Calculated properties

chalcopyrite CuGaS₂ (space group I4̄2d); PET-OMAD-S (machine-learned potential); V/N 18.3 Å³/atom [measured: volume 18.75 Å³/atom (diffraction)]